Simulation summary

Task: estimate the GGA-PBE result for AuLi2AsS4 (space group P-42m) (remark: doubtful: it includes the strain energy of another functional's geometry).
Answer: ΔEf -0.49 eV per atom

Q: What does GGA-PBEsol give for MgZn2O3 (space group Imm2) (+0.8% biaxial strain in the (001) plane)?
A: The unit-cell edge length a is 3.262 Å, the b is 9.746 Å, the unit-cell edge length c is 4.471 Å, the crystallographic density Dx is 4.745 g/cm³, the average nearest-neighbour interatomic distance is 1.970 Å and the d_min(Mg–first shell) is 1.964 Å.

Q: What does PBE+D3(BJ) give for ReMoTe4 (space group P-6m2)?
A: The atomic volume is 24.2 A^3/atom.

Q: What does GGA-PBEsol give for Ti2ZrHfN4 (space group Pmmm) (biaxially strained by +1.6% in the (010) plane)?
A: The unit-cell edge length a is 3.158 Å, the b is 4.350 Å, the unit-cell edge length c is 6.320 Å, the crystallographic density Dx is 8.061 g/cm³, the average nearest-neighbour interatomic distance is 2.175 Å and the d_min(Zr–first shell) is 2.175 Å.

Task: estimate the GGA-PBE result for Ni2MnFe3B6 (space group Amm2).
Answer: density of states within about 0.4 eV of the Fermi energy 0.515 states/eV per atom, DOS spin polarization near EF -22.78 % and largest local spin magnetic moment μ_spin 2.003 μB

Task: estimate the r²SCAN result for GaCaGeH (space group P3m1) (biaxially strained by +2% in the (0001) plane).
Answer: atomic volume 18.1 A^3/atom
When unstrained GaCaGeH (P3m1) is measured, the volume is 17.90 Å³/atom (diffraction).

Task: estimate the PET-OMAD-S (machine-learned potential) result for IrMoGe2 (space group P21).
Answer: bulk modulus B0 183 GPa

Task: estimate the r²SCAN result for 2H-SiC (space group P63mc) (started as wurtzite) (remark: doubtful: it includes the strain energy of another functional's geometry).
Answer: energy difference ΔE with respect to the P3m1 phase -912.1 meV/atom

Task: estimate the r²SCAN+D3(BJ) result for Al2GaInO6 (space group R3) (under uniaxial strain of -1% in the [0001] direction).
Answer: calculated Eg 4.07 eV

Task: estimate the DFT-LDA result for Ga2BP3 (space group Cc).
Answer: atomic volume 16.4 A^3/atom

Q: What does PBE+D3 give for ZnMgO2 (space group R-3m) (under uniaxial strain of -1.2% in the [0001] direction)?
A: The E(ε) − E(0) is 1.081 meV/atom and the uniaxial stress (+ tensile, − compressive) is -2.963 GPa.

Q: What does PET-OMat-S (machine-learned potential) give for SnTiS4 (space group P-4m2)?
A: The c11 is 27.98 GPa, the c12 is 154.9 GPa, the c13 is 38.99 GPa, the c33 is 38.32 GPa and the c44 is -110.6 GPa.

Task: estimate the PBE+D3(BJ) result for PtZrS4 (space group P2/m).
Answer: atomic volume 19.7 A^3/atom

Task: estimate the GGA-PBE result for W3Ag (space group P2/m) (-2% uniaxial strain along [010]).
Answer: maximum first-shell bond length around silver 3.360 Å and mean transverse strain ε_trans 0.964 %

Task: estimate the MACE-MPA-0 (machine-learned potential) result for MgO (space group F-43m) (on the lattice of ZnO).
Answer: longitudinal acoustic velocity (polycrystalline average) 7.947 km s⁻¹, vt (polycrystal) 4.367 km s⁻¹ and Debye temperature from elastic wave velocities 625.7 K
Experiment gives unstrained MgO (Fm-3m) a longitudinal speed of sound of 9.771 km/s (polycrystal, 99.95% dense, 295 K, ultrasonic interferometry) and a Debye temperature of 940 K. Experiment gives unstrained MgO (rock salt, Fm-3m) a transverse speed of sound of 6.014 km/s (300 K, Hill average of single-crystal constants, ultrasonic pulse).

Task: estimate the PET-OMat-S (machine-learned potential) result for Ir2CoSi6 (space group P-3m1).
Answer: atomic volume 14.7 A^3/atom

Q: What does GGA-PBEsol give for Pt2Ni2SiGe3 (space group Pm) (+2% biaxial strain in the (001) plane)?
A: The calculated Eg is 0.00 eV.

Task: estimate the GGA-PBE result for Mg2InPO2 (space group I4/mmm).
Answer: density of states within about 0.2 eV of the Fermi energy 0.118 states/eV per atom

Q: What does LAK give for Pt2Ge (space group P63/mmc) (remark: doubtful: it includes the strain energy of another functional's geometry)?
A: The ΔEf is -0.19 eV per atom.

Q: What does HSE06@PBE give for SiO2 (space group C2/c) (-1.6% uniaxial strain along [001])?
A: The calculated Eg is 7.55 eV.
As measured, unstrained SiO2 (amorphous, fused silica) has a band gap of 8.9 eV.

Q: What does MS2 give for BAl2PAs2 (space group Imm2) (remark: doubtful: it includes the strain energy of another functional's geometry)?
A: The ΔEf is -0.34 eV per atom.

Q: What does GFN1-xTB (tight binding) give for SnSi4C5 (space group I-4m2) (biaxially strained by -0.75% in the (001) plane)?
A: The E(ε) − E(0) is 1.434 meV/atom and the average in-plane normal stress (+ tensile, − compressive) is -2.648 GPa.

Q: What does PET-MAD-S 1.6 (machine-learned potential) give for InSc3N4 (space group Pm-3m) (in the Sc3TiN4 lattice) (remark: without LO-TO splitting)?
A: The top zone-centre optical mode is 593 1/cm.

Task: estimate the GGA-PBEsol result for TaLi3Se2Te2 (space group F-43m).
Answer: ΔEf -0.78 eV per atom

Q: What does r²SCAN+rVV10 give for Ga3InSb4 (space group Amm2) (1 GPa) (remark: doubtful: the gap is so narrow that the bands may be crossed or inverted)?
A: The calculated minimum direct band gap is 0.069 eV.
Experimentally, Ga0.75In0.25Sb (alloy, F-43m) at ambient pressure has a band gap of 0.5 eV (polycrystal, 300 K, electrical and optical).

Q: What does GGA-PBE give for InBAsSb (space group R3m)?
A: The atomic volume is 23.8 A^3/atom.

Q: What does PBEsol+D3 give for In3GaSe4 (space group P3m1) (-1% biaxial strain in the (0001) plane)?
A: The calculated Eg is 0.41 eV.

Task: estimate the GGA-PBEsol result for 6H-ZnSe (under uniaxial strain of -1.5% in the [1-100] direction).
Answer: conduction-band effective mass 0.10 m_e
Experimentally, unstrained ZnSe (phase not stated) has an electron mass of 0.16 m_e (4.2 K, photoluminescence).

Task: estimate the GGA-PBE result for AlCd3 (space group P4/mmm).
Answer: minimum optical phonon frequency ω_min at the Γ point (imaginary modes negative) 32.22 1/cm

Task: estimate the GGA-PBEsol result for a sheet of GeC (remark: without LO-TO splitting).
Answer: top zone-centre optical mode 866 1/cm

Task: estimate the HSE06@PBE result for InLiCl4 (space group R-3m) (4 GPa).
Answer: calculated minimum direct band gap 4.017 eV

Task: estimate the GGA-PBE result for Ga2MnSe4 (space group I-42m).
Answer: unit-cell edge length a 5.528 Å, unit-cell edge length c 11.69 Å, crystallographic density Dx 4.742 g/cm³ and average nearest-neighbour interatomic distance 2.474 Å